Calculated properties

trigonal HfSSe in P-3m1, no. 164, V_S^0, 24 atoms per supercell, pure elements as reference / PET-OMat-S+D3(BJ) (machine-learned potential) / formation energy 4.14 eV
trigonal InGa2SbAs2 in P3m1, no. 156 / LDA / a-axis lattice constant 4.179 Å / length of lattice vector c 10.25 Å
monoclinic MgSiO3 (magnesium metasilicate) in C2/m, no. 12, (1 0 0) surface plane, slab thickness = 15.5 Å / PBE (remark: doubtful: it includes the strain energy of another functional's geometry) / E_surf 0.84 J m⁻²
CuAu-ordered Al0.5Ga0.5N / revPBE / θ_D^el 708.8 K
rhombohedral TaAsCl in R3m, no. 160 / LDA / density of electronic states g(E) within roughly 0.2 eV on either side of the Fermi level 0.534 states/eV per atom / average band velocity magnitude at E_F 3.638 10⁵ m/s
Bi2Sb4Te9, two-dimensional crystal / HSE06@PBE / calculated largest energy gap near the Fermi level 1.106 eV / calculated E_gap (HOMO-LUMO) 1.106 eV
PdAu in R-3m, neutral H interstitial, 32-atom cell / PBE / density of electronic states g(E) within roughly 0.4 eV on either side of the Fermi level 0.593 states/eV per atom
TiSiO4 in C2, B substituting for Si, 1 in 6 / SevenNet-l3i5 (machine-learned potential) / substitutional energy 3.26 eV
MgZn3S4 in P3m1 / RPBE / calculated band gap E_g 2.85 eV [experiment: Zn0.75Mg0.25S (alloy, P63mc): band gap = 3.95 eV (film, 300 K, optical transmission)]
orthorhombic In2Ga in Fmmm, no. 69, (0 1 0) surface plane, slab thickness = 4.8 Å / PBEsol / work function φ 4.24 eV
tetragonal ordered Ga0.75Al0.25As in P-4m2, no. 115, with +1% equibiaxial strain applied parallel to (001) / AM05 / calculated largest energy gap near the Fermi level 0.715 eV / calculated E_gap (HOMO-LUMO) 0.715 eV [experiment: Ga0.75Al0.25As (alloy, F-43m): band gap = 1.81 eV (film, 300 K, direct, reflectivity)]
ε-Ag3Sn, (1 0 0) surface plane, slab thickness = 7.3 Å / PBE / work function φ 4.34 eV
Sc2Al3InN6 in C2/m / PET-MAD-S 1.6 (machine-learned potential) / K_0 219 GPa
α-GeSe in Pnma, sheet, 2 layers / LDA / E_vac − E_VBM 4.45 eV [experiment: GeSe (orthorhombic (GeS-type, Pnma)): ionisation energy = 5.47 eV (photoemission)]
monoclinic ZrTiN2O in Cc, no. 9 / PBE / conduction-band effective mass 1.33 m₀
orthorhombic Ta2O5 (ditantalum pentoxide) in Cmmm, no. 65 / LAK (remark: doubtful: it includes the strain energy of another functional's geometry) / ΔE_f -3.21 eV per atom [experiment: Ta2O5 (phase not stated): formation enthalpy = -2090 kJ/mol (298 K)]
monoclinic ordered GaTe0.125S0.125Se0.75 in Cm, no. 8 / r²SCAN+D3(BJ) / conduction-band effective mass 0.19 m₀
Sb4S3Te3 in P1, Bi substituting for Te (site 3 of 3), 1 in 9 / PBE+D3(BJ) / a-axis lattice constant 4.077 Å / length of lattice vector b 7.052 Å / length of lattice vector c 9.851 Å / average bond length at the dopant site (3 nearest neighbors) 3.005 Å / ΔV/V (per-atom volumes) -0.429 %
rock salt zirconium(IV) carbide in Fm-3m, no. 225, (0 0 1) surface plane, slab thickness = 7.1 Å / PBE / work function φ 3.82 eV [experiment: ZrC (Fm-3m): work function = 3.8 eV]
monoclinic TiMo3Te8 in Pm, no. 6, two-dimensional crystal, 1L / LDA (remark: doubtful: it includes the strain energy of another functional's geometry) / ΔE_f -0.26 eV per atom
hexagonal CsMgCl3 in P63/mmc, neutral Mg vacancy, 30-atom cell / PBE / total spin moment per cell 1.926 μB / maximum atom-resolved spin moment 0.183 μB
rhombohedral Hf4CN3 in R-3m, no. 166, (11-20) surface plane, slab thickness = 6.4 Å / r2SCAN / density of electronic states g(E) within roughly 0.2 eV on either side of the Fermi level 0.412 states/eV per atom
orthorhombic Cs4PCl in Pmc21, no. 26 / PBE / a-axis lattice constant 5.849 Å / length of lattice vector b 11.05 Å / length of lattice vector c 8.888 Å
hexagonal CaEu in P-6m2, no. 187 / PBE / lowest optical phonon frequency at Γ (imaginary shown as negative) 59.17 cm⁻¹
WMo in Cmme, neutral W vacancy, under -1.6% of biaxial strain in the (001) plane ({110} on the underlying cubic axes), 36-atom cell, W-rich / PBEsol (remark: doubtful) / formation energy 3.25 eV
L12 PtAu3 in Pm-3m, no. 221, Ni_Pt, 1 out of 8 / PET-OMat-S (machine-learned potential) / substitutional energy 0.28 eV
trigonal TaMoS3Se in P3m1, no. 156, As_S (site 3 of 3), dopant: As, 8.33% / RPBE (remark: doubtful: the average over energy may be far from the value at the Fermi level itself, and can even change the other way) / density of electronic states g(E) within roughly 0.4 eV on either side of the Fermi level 0.380 states/eV per atom
rhombohedral ordered PbS0.5Se0.5 in R-3m, no. 166, (11-20) surface plane, slab thickness = 6.4 Å / LDA / work function φ 4.60 eV
rhombohedral ordered In0.6Ga0.4P0.2As0.8 in R3m, no. 160, (11-20) surface plane, slab thickness = 4.2 Å / vdW-DF / calculated band gap E_g 1.68 eV
rhombohedral ordered In0.5GaAl0.5O3 in R3, no. 146, Ga_Al^0, 40 atoms per supercell, pure elements as reference / PBE / formation energy 2.91 eV
B1 baria, (0 0 1) surface plane, slab thickness = 13.7 Å / HSE06@PBE / E_vac − E_VBM 4.27 eV [experiment: BaO (Fm-3m): ionisation energy = 5 eV (photoemission threshold)]
monoclinic LuSc5Ta2O14 in C2, no. 5 / WC (remark: doubtful: it includes the strain energy of another functional's geometry) / ΔE_f -3.58 eV per atom